First-principles data

formula & space group & system & method & result & experimental value \\
\hline
Pt$_{2}$NiGa & P4/mmm, #123 & - & r2SCAN meta-GGA & near-Fermi-level density of states (DOS, window half-width ≈ 0.2 eV) 0.453 states/eV per atom; average v$_{F}$ 3.744 10⁵ m/s; near-E$_{F}$ spin polarization -51.87 %; largest local spin magnetic moment μ$_{spin}$ 0.705 Bohr magnetons & - \\
Nb$_{4}$MoN$_{5}$ & Amm2, #38 & - & HISS & computed VBM–CBM gap 0.00 eV & - \\
Ag$_{3}$LiS$_{2}$ & R$\bar{3}$m, #166 & - & DFT (PBEsol) & second-order elastic constant C$_{44}$ 3.90 GPa & - \\
CaMgGe & P4/nmm, #129 & - & HSE06 hybrid DFT & average electron effective mass 0.40 m₀ & - \\
ZnAlAsS & R3m, #160 & - & PET-OMAD-S (machine-learned potential) & Hill-averaged shear modulus G$_{H}$ 34.70 GPa; VRH-averaged elastic modulus E 89.34 GPa; second-order elastic constant C$_{11}$ 123.1 GPa; second-order elastic constant C$_{12}$ 46.33 GPa; second-order elastic constant C$_{13}$ 39.22 GPa; second-order elastic constant C$_{33}$ 134.0 GPa & - \\
Ca$_{4}$Zn & I4/mmm, #139 & cell parameters taken from Sr$_{4}$Zn & DFT (PBEsol) & lowest q = 0 optical phonon frequency ν$_{opt}$ (minus sign if imaginary) 48.21 cm-1 & - \\
CuAu$_{2}$In$_{4}$ & R$\bar{3}$m, #166 & - & r2SCAN+rVV10 & average volume per atom 21.5 Å^3/atom & - \\
double perovskite NaLa$_{2}$TaO$_{6}$ & - & - & HISS & computed minimum direct energy gap 6.656 eV & - \\
Mg$_{2}$ScPd$_{3}$ & P4/mmm, #123 & ε_[110] = -1.5%, uniaxial & DFT (PBEsol) & average volume per atom 16.1 Å^3/atom & - \\
IrAg$_{7}$ & Fm$\bar{3}$m, #225 & - & WC & near-Fermi-level density of states (DOS, window half-width ≈ 0.2 eV) 0.417 states/eV per atom & - \\
RbC$_{2}$N$_{2}$Br & C2/m, #12 & cell parameters taken from KC$_{2}$N$_{2}$Br & M08-HX & computed minimum direct energy gap 8.404 eV & - \\
In$_{4}$Al$_{2}$PSb$_{5}$ & P3m1, #156 & - & r2SCAN meta-GGA & unit-cell parameter a 4.451 Å; lattice parameter c 22.10 Å; crystallographic density D$_{x}$ 5.048 g/cm3; nearest-neighbor distance averaged over all atoms 2.703 Å; shortest In–neighbor distance in the first coordination shell 2.572 Å; longest In bond length in the first coordination shell 2.839 Å & - \\
In$_{2}$Al$_{2}$AsSb$_{3}$ & P$\bar{4}$m2, #115 & cell parameters taken from In$_{2}$Al$_{2}$PSb$_{3}$ & DFT (PBEsol) & lowest q = 0 optical phonon frequency ν$_{opt}$ (minus sign if imaginary) 40.61 cm-1 & - \\
chalcopyrite AgGaTe$_{2}$ & - & ε$_{biax}$ = +1.5% in the (110) plane & DD-r2SCANH & computed minimum direct energy gap 1.198 eV & unstrained AgGaTe2 (I-42d): band gap 1.15 eV \\
Cu2ZnGeTe4 & I-42m & +0.75% uniaxial strain along [100] & r2SCAN meta-GGA & lowest q = 0 optical phonon frequency ν$_{opt}$ (minus sign if imaginary) 55.32 cm-1 & - \\
C15 LaNi$_{2}$ & Fd$\bar{3}$m, #227 & - & DFT (PBEsol) & crystallographic density D$_{x}$ 8.995 g/cm3; nearest-neighbor distance averaged over all atoms 2.705 Å; unit-cell parameter a 7.234 Å; average distance from the La site to its 16 nearest neighbors 3.032 Å & a = 7.312 Å (diffraction) \\
InAlPAs & P3m1, #156 & - & DFT (PBEsol) & bulk modulus 69 GPa & - \\
AgAl$_{3}$ & P2$_{1}$/m, #11 & - & r2SCAN meta-GGA & electron-phonon interaction constant lambda 0.394; electronic mean free path at T = 300 K 14.58 nm & - \\
AgAlSe$_{2}$ & R$\bar{3}$m, #166 & - & MACE-MPA-0 (machine-learned potential) & lowest q = 0 optical phonon frequency ν$_{opt}$ (minus sign if imaginary) 41.55 cm-1 & - \\
CoNiCuAl$_{3}$ & P3m1, #156 & ε$_{biax}$ = +0.8% in the (11$\bar{2}$0) plane & EAM (force field) & ΔE vs. the undeformed cell 0.742 meV per atom; mean biaxial stress (tension positive) 1.081 GPa & - \\
NbTiMo$_{4}$ & Cmmm, #65 & - & HISS & average volume per atom 15.7 Å^3/atom & - \\
WF5 & C2/c & - & optB88-vdW & lowest q = 0 optical phonon frequency ν$_{opt}$ (minus sign if imaginary) 69.44 cm-1 & - \\
CdSc$_{3}$N & Pm$\bar{3}$m, #221 & - & optB88-vdW & lowest q = 0 optical phonon frequency ν$_{opt}$ (minus sign if imaginary) 133.4 cm-1 & - \\
HfSn$_{2}$S$_{3}$Se$_{3}$ & P3m1, #156 & - & rSCAN & direction-averaged hole mass m$_{h}$ (harmonic mean) 0.349 m₀ & - \\